compound & symmetry & method & mean atomic volume [Å³ per atom] & experiment \\
\hline
Cd1 Se1 & Fm$\bar{3}$m & vdW-DF3-opt1 & 23 & Cd1 Se1 (P63mc): volume 28.05 Å³/atom (diffraction) \\
AgCu5 & P4/mmm & DFT-PBEsol & 12 & - \\